| formula | space group | system | theory | remark | result | experiment |
|---|---|---|---|---|---|---|
| Al4 Pt2 V1 | R-3m | +1% uniaxial deformation along [1-100] | PBEsol | not the ground state | lattice constant c 20.46 Å; density 8.473 g/cm³; mean distance to the nearest neighbour 2.546 Å; shortest distance from Pt to its first shell of neighbours 2.527 Å; longest distance from Pt to its first shell of neighbours 2.980 Å; mean transverse strain -0.268 % | - |
| Co1 Fe14 Ga1 | Cmmm | - | optPBE-vdW | doubtful: it includes the strain energy of another functional's geometry | energy of formation 0.00 eV per atom | - |
| Bi1 Cs1 H1 In1 | P3m1 | +2% biaxial strain in (0001), no Poisson relaxation | r2SCAN | - | onset of strong absorption (10 per μm) 1.490 eV; reflectance at 589 nm 32.18 %; refractive index at 589 nm 3.375; extinction coefficient at 589 nm 0.874; refractive index at 193 nm 0.726; extinction coefficient at 193 nm 1.629 | - |
| PdNiSi2 | P4mm | - | HSE06 | - | calculated band gap 0.00 eV | - |
| S5 Sn3 Te3 Zr1 | P3m1 | at a pressure of 1 GPa | HSE06+D3(BJ) | - | calculated band gap 0.00 eV | - |
| O12 Sc6 Ta1 | R-3 | - | SevenNet-l3i5 (machine-learned potential) | - | energy of formation -3.30 eV per atom | - |
| Al1 C3 Ti5 V1 | R3m | - | BEEF-vdW | - | net moment 0.01 μB per atom | - |
| I3 Pb1 Tl1 | Cmcm | +1.2% biaxial strain parallel to (001) | PBEsol | - | volume 40.2 Å³ per atom | unstrained I3 Pb1 Tl1 (Cmcm): volume = 40.81 Å³/atom (diffraction) |